1. orthorhombic ScNi2Zn (space group Immm): hybrid DFT (HSE06) V/N 13.6 Å^3/atom
2. monoclinic germanium(IV) sulfide (space group P21/c), fixed SiS2 cell: r²SCAN+rVV10 calculated VBM–CBM gap 2.43 eV [experiment: unstrained GeS2 (phase not stated): band gap = 3.4 eV]
3. ecandrewsite (zinc metatitanate), -1.2% (0001) biaxial strain: DFT (PBEsol) (remark: without LO-TO splitting) top zone-centre optical mode 704 cm^-1
4. tetragonal lithium zinc phosphate (space group I-4): DFT (r2SCAN) directionally averaged hole effective mass (harmonic mean) 2.764 m_e
5. tetragonal Mg3Se2Te (space group I-4m2): DFT (PBEsol) conduction-band effective mass 0.19 m_e
6. monoclinic Mo2W2Se3S5 (space group Cm): HSE06+D3(BJ) formation energy referenced to the P-6m2 phases of MoWSe4 and MoWS4 -2.257 meV/atom
7. monoclinic indium oxyfluoride (space group P21/c): r²SCAN+D4 (remark: doubtful) enthalpy of formation -2.31 eV atom⁻¹
8. tetragonal Ir5Pt3 (space group P4/mmm): hybrid DFT (HSE06) min. optical phonon freq. at Γ (imag. as negative) 49.31 cm^-1
9. orthorhombic osmium dinitride (space group Pnnm): DFT (PBEsol) min. optical phonon freq. at Γ (imag. as negative) 173.3 cm^-1
10. triclinic MnIn2S2Se2 (space group P1): DFT (PBEsol) directionally averaged hole effective mass (harmonic mean) 0.334 m_e, Hill-averaged shear modulus G_H 15.32 GPa, modulus of elasticity (Hill average) 39.36 GPa, maximum site-projected spin moment 4.098 Bohr magnetons, isotropic Poisson ratio (VRH) 0.285, longitudinal sound speed in the polycrystalline material 3.286 km s⁻¹
11. TiVPd2Si4 (space group P4/mmm): hybrid DFT (HSE06) min. optical phonon freq. at Γ (imag. as negative) 59.66 cm^-1
12. tetragonal Co2Ni3Cu (space group P4/mmm): PET-OMat-S (machine-learned potential) Γ-point frequency of the computational cell's topmost phonon branch 279.5 cm^-1
13. rhombohedral magnesium germanium nitride (space group R-3m): DFT (r2SCAN) min. optical phonon freq. at Γ (imag. as negative) 214.2 cm^-1, mean phonon thermal conductivity κ_ph at a temperature of 300 K 20.99 W/mK, basal-plane (⊥ c) lattice thermal conductivity at T = 300 K 23.29 W/mK, c-axis κ_lat at 300 K 16.38 W/mK, mean phonon thermal conductivity κ_ph at 300 K, excluding phonon-isotope scattering 22.25 W/mK
14. monoclinic Cs2WO2F4 (space group C2/m): DFT (LDA) calculated VBM–CBM gap 2.36 eV
15. cubic AuSb (space group Fm-3m): DFT (LDA) V/N 22.2 Å^3/atom
16. tetragonal CsKRb2Li4Te4 (space group I4mm): DFT (r2SCAN) static ε_r 8.3
17. B4N3P (space group P3m1): DFT (PBEsol) calculated VBM–CBM gap 0.00 eV
18. Ga2AlP2As (space group P-3m1), at 4.5 GPa: optPBE-vdW V/N 17.2 Å^3/atom
19. tetragonal AgCuAsO4 (space group I-4): PBEsol+U net spin moment 0.14 Bohr magnetons per atom
20. tetragonal SrCaSe6 (space group P-4): DFT (LDA) enthalpy of formation -0.99 eV atom⁻¹
21. trigonal Ba2SrO3 (space group P-3m1): DFT (PBEsol) directionally averaged hole effective mass (harmonic mean) 1.487 m_e, Hill-averaged shear modulus G_H 42.91 GPa, modulus of elasticity (Hill average) 109.6 GPa, elastic tensor component C11 135.4 GPa, elastic tensor component C12 52.28 GPa
22. triclinic Ag2TaAsO6 (space group P-1): DFT (PBEsol) conduction-band effective mass 0.58 m_e
23. tetragonal K2CaMgAs2 (space group P-4m2): PET-OMat-S (machine-learned potential) elastic tensor component C44 10.33 GPa, isotropic Poisson ratio (VRH) 0.249, longitudinal sound speed in the polycrystalline material 4.049 km s⁻¹, aggregate shear-wave velocity V_S 2.341 km s⁻¹, Debye temperature Θ_D from the average sound velocity 247.6 K
24. Au (space group Fm-3m), -3% uniaxial strain along [001]: EAM (force field) V/N 16.8 Å^3/atom [experiment: unstrained Au (Fm-3m): volume = 16.88 Å³/atom (293 K, diffraction)]
25. Ir3Ru (space group Imm2): SevenNet-0 (machine-learned potential) V/N 14.4 Å^3/atom
26. tetragonal Pd3Ag (space group I4/mmm): HISS average DOS within approximately ±0.2 eV of the Fermi level 0.597 states/eV per atom, ⟨v_F⟩ 5.072 10⁵ m/s
27. trigonal CV2 (space group P-3m1): optB86b-vdW c-axis resistivity–mean free path product 21.51 10⁻¹⁶ Ω m²
28. hexagonal Nb4AuAlC2 (space group P-6m2): DFT (PBEsol) V/N 14.5 Å^3/atom
29. orthorhombic Co5Ge (space group Amm2): DFT (r2SCAN) average DOS within approximately ±0.4 eV of the Fermi level 0.916 states/eV per atom, spin polarization near E_F -70.76 %, Γ-point frequency of the computational cell's topmost phonon branch 297.0 cm^-1, maximum site-projected spin moment 1.839 Bohr magnetons
30. trigonal Au3PO4 (space group P-3m1): r²SCAN+D3(BJ) V/N 14.0 Å^3/atom
31. rhombohedral Ca4As2BrI (space group R-3m): SevenNet-0 (machine-learned potential) B_0 32 GPa
32. orthorhombic Ti4Ru3Al (space group Pmmm): DFT (r2SCAN) λ 0.238, electron mean free path at 300 K 8.650 nm